Simulation summary

At the DFT (r2SCAN) level, AlTiLaGe2 (space group I-4m2) shows a lattice parameter along the a axis of 4.110 Å, a c-axis lattice parameter of 12.03 Å, a calculated density of 5.867 g cm⁻³ and a mean distance to the closest neighbouring atom of 2.737 Å.
According to DFT (r2SCAN), Pb4SnS3Se2 (space group Imm2) has a lattice parameter along the a axis of 4.256 Å, a lattice constant b of 6.038 Å, a c-axis lattice parameter of 21.32 Å, a calculated density of 7.284 g cm⁻³, a mean distance to the closest neighbouring atom of 2.976 Å and an average distance between Se and its 6 nearest neighbours of 3.043 Å.
According to DFT (r2SCAN), Cr3Sr2As2O2 (space group I-4m2) (at 12 GPa) has a lattice parameter along the a axis of 3.960 Å, a c-axis lattice parameter of 17.24 Å, a calculated density of 6.304 g cm⁻³, a mean distance to the closest neighbouring atom of 2.323 Å, a smallest first-neighbour distance of chromium of 1.980 Å and a longest Cr bond length in the first coordination shell of 2.479 Å.
According to DFT (PBEsol), Li3Sb (space group Immm) has a lattice parameter along the a axis of 4.592 Å, a lattice constant b of 4.593 Å, a c-axis lattice parameter of 6.485 Å, a calculated density of 3.462 g cm⁻³, a mean distance to the closest neighbouring atom of 2.811 Å and an average distance between Sb and its 8 nearest neighbours of 2.811 Å. Experimentally, Li3Sb (phase not stated) has a density of 3.2 g/cm³ (290 K).
At the DFT (r2SCAN) level, AgLa2Si (space group Fm-3m) shows a lattice parameter along the a axis of 7.529 Å, a calculated density of 6.440 g cm⁻³ and a mean distance to the closest neighbouring atom of 3.260 Å.
According to hybrid DFT (HSE06), In2ScLuN4 (space group I4/mmm) (at 8 GPa) has a lattice parameter along the a axis of 4.582 Å, a c-axis lattice parameter of 9.170 Å, a calculated density of 8.722 g cm⁻³, a mean distance to the closest neighbouring atom of 2.268 Å and an average distance from the Lu site to its 6 nearest neighbors of 2.312 Å.
At the DFT (r2SCAN) level, SrMgO2 (space group P3121) shows a lattice parameter along the a axis of 5.693 Å, a c-axis lattice parameter of 6.540 Å, a calculated density of 3.906 g cm⁻³, a mean distance to the closest neighbouring atom of 2.070 Å and an average distance between Mg and its 4 nearest neighbours of 1.951 Å.
At the DFT (r2SCAN) level, TiCrSi3C5 (space group P3m1) (+1% biaxial strain in the (0001) plane) shows a lattice parameter along the a axis of 3.170 Å, a c-axis lattice parameter of 12.95 Å, a calculated density of 3.599 g cm⁻³, a mean distance to the closest neighbouring atom of 1.916 Å, a smallest first-neighbour distance of titanium of 1.993 Å and a longest Ti bond length in the first coordination shell of 2.090 Å.
According to r²SCAN+D3(BJ), AgNCO (space group Cmcm) (remark: doubtful) has a lattice parameter along the a axis of 3.679 Å. In the lab, AgNCO (Cmcm) shows a = 3.88, b = 10.752, c = 5.804 Å (crystal structure redetermination, on the paper's own axes).
According to DFT (r2SCAN), Pb3Ca2BaS6 (space group C2/m) has a lattice parameter along the a axis of 7.335 Å, a lattice constant b of 12.65 Å, a c-axis lattice parameter of 7.319 Å, a calculated density of 5.347 g cm⁻³, a mean distance to the closest neighbouring atom of 2.888 Å and a ∠(a, c) of the conventional cell of 109.4 °.
At the DFT (r2SCAN) level, ordered Mg0.25Cd0.75S0.5Te0.5 (space group Cm) shows a lattice parameter along the a axis of 14.43 Å, a lattice constant b of 4.373 Å, a c-axis lattice parameter of 7.546 Å, a calculated density of 4.837 g cm⁻³, a mean distance to the closest neighbouring atom of 2.591 Å and a ∠(a, c) of the conventional cell of 101.0 °.
According to DFT (r2SCAN), BeZn3S4 (space group R3m) (+0.8% uniaxial strain along [1-100]) has a lattice parameter along the a axis of 3.742 Å, a c-axis lattice parameter of 36.54 Å, a calculated density of 3.769 g cm⁻³, a mean distance to the closest neighbouring atom of 2.246 Å, a smallest first-neighbour distance of zinc of 2.308 Å and a longest Zn bond length in the first coordination shell of 2.329 Å.
According to DFT (r2SCAN), NiRh2LaB (space group P4/mmm) has a lattice parameter along the a axis of 4.263 Å, a c-axis lattice parameter of 4.079 Å, a calculated density of 9.277 g cm⁻³, a mean distance to the closest neighbouring atom of 2.258 Å and an average distance between Ni and its 2 nearest neighbours of 2.039 Å.
According to DFT (r2SCAN), AgIn5Te8 (space group P-42m) has a lattice parameter along the a axis of 6.282 Å, a c-axis lattice parameter of 12.78 Å, a calculated density of 5.609 g cm⁻³ and a mean distance to the closest neighbouring atom of 2.799 Å. In experiments on it, a = 6.212, c = 12.456 Å (polycrystal, powder X-ray diffraction).
According to DFT (r2SCAN), CdRh5 (space group P4/mmm) (+1.2% uniaxial strain along [110]) has a lattice parameter along the a axis of 2.749 Å, a c-axis lattice parameter of 11.60 Å, a calculated density of 11.88 g cm⁻³, a mean distance to the closest neighbouring atom of 2.666 Å, a smallest first-neighbour distance of rhodium of 2.638 Å and a longest Rh bond length in the first coordination shell of 2.886 Å.
At the r²SCAN+rVV10 level, CrCu2S4 (space group P-42m) (+1% biaxial strain in the (001) plane) shows a lattice parameter along the a axis of 5.259 Å, a c-axis lattice parameter of 5.097 Å, a calculated density of 3.620 g cm⁻³, a mean distance to the closest neighbouring atom of 2.163 Å, a smallest first-neighbour distance of chromium of 2.126 Å and a longest Cr bond length in the first coordination shell of 2.126 Å.